At the PET-OMat-S (machine-learned potential) level, ZrTiMn4 in F-43m shows a v_L (polycrystal) of 5.441 km/s, a speed of sound (shear waves, polycrystal) of 2.324 km/s and an elastic Debye temperature θ_D of 328.3 K.
At the PET-OMat-S (machine-learned potential) level, TaRuBa2O6 in Fm-3m shows a v_L (polycrystal) of 5.814 km/s, a speed of sound (shear waves, polycrystal) of 3.165 km/s and an elastic Debye temperature θ_D of 439.6 K.
According to PET-OMAD-S (machine-learned potential), Ca3PBr3 in Pm-3m has a v_L (polycrystal) of 4.790 km/s, a speed of sound (shear waves, polycrystal) of 2.835 km/s and an elastic Debye temperature θ_D of 308.4 K.
According to DFT-PBEsol, MoNbTa4 in Amm2 has a v_L (polycrystal) of 4.483 km/s, a speed of sound (shear waves, polycrystal) of 2.045 km/s and an elastic Debye temperature θ_D of 266.0 K.
According to HISS, Sr6Bi3IBr2 in C2/m has a v_L (polycrystal) of 2.763 km/s, a speed of sound (shear waves, polycrystal) of 1.558 km/s and an elastic Debye temperature θ_D of 151.8 K.
According to PET-OMAD-S (machine-learned potential), ordered Mg0.75Zn0.25Se in P-43m has a v_L (polycrystal) of 4.328 km/s, a speed of sound (shear waves, polycrystal) of 2.038 km/s and an elastic Debye temperature θ_D of 233.0 K.
According to DFT-PBEsol, Ga2InPAs2 in Cm has a v_L (polycrystal) of 4.832 km/s, a speed of sound (shear waves, polycrystal) of 2.748 km/s and an elastic Debye temperature θ_D of 317.8 K.
At the PET-OMAD-S (machine-learned potential) level, half-Heusler PtYSb shows a v_L (polycrystal) of 4.250 km/s, a speed of sound (shear waves, polycrystal) of 2.329 km/s and an elastic Debye temperature θ_D of 271.0 K. Experiment gives it a longitudinal speed of sound of 4.409 km/s (polycrystal, 92.4% dense, ultrasonic pulse echo), a transverse speed of sound of 2.512 km/s (polycrystal, 92.4% dense, ultrasonic pulse echo) and a Debye temperature of 283 K (polycrystal, 92.4% dense, from elastic constants, from ultrasonic pulse-echo speeds of sound).
According to DFT-HSE06, W2MoNb2Al in C2/m has a v_L (polycrystal) of 5.140 km/s, a speed of sound (shear waves, polycrystal) of 2.229 km/s and an elastic Debye temperature θ_D of 296.3 K.
At the DFT (LDA) level, Al2GaSbAs2 in Imm2 shows a v_L (polycrystal) of 5.136 km/s, a speed of sound (shear waves, polycrystal) of 2.896 km/s and an elastic Debye temperature θ_D of 331.9 K.
At the DFT-r2SCAN level, InTl3Ba4Sb4 in Cm shows a v_L (polycrystal) of 2.877 km/s, a speed of sound (shear waves, polycrystal) of 1.642 km/s and an elastic Debye temperature θ_D of 160.5 K.
At the DFT-PBEsol level, Y3BiO4Se2 in Amm2 shows a v_L (polycrystal) of 4.478 km/s, a speed of sound (shear waves, polycrystal) of 2.274 km/s and an elastic Debye temperature θ_D of 293.0 K.
At the SevenNet-l3i5 (machine-learned potential) level, CuAuCa2 in Fm-3m shows a v_L (polycrystal) of 3.439 km/s, a speed of sound (shear waves, polycrystal) of 1.797 km/s and an elastic Debye temperature θ_D of 209.0 K.
At the DFT-HSE06 level, Al4InSb2P3 in Cm shows a v_L (polycrystal) of 5.716 km/s, a speed of sound (shear waves, polycrystal) of 3.245 km/s and an elastic Debye temperature θ_D of 369.1 K.
At the DFT-PBEsol level, NiCoYLaSe6 in R3 shows a v_L (polycrystal) of 4.255 km/s, a speed of sound (shear waves, polycrystal) of 1.847 km/s and an elastic Debye temperature θ_D of 229.6 K.
At the DFT-PBEsol level, Ag6Sc2Mg3Ca in I4mm shows a v_L (polycrystal) of 4.013 km/s, a speed of sound (shear waves, polycrystal) of 1.909 km/s and an elastic Debye temperature θ_D of 237.9 K.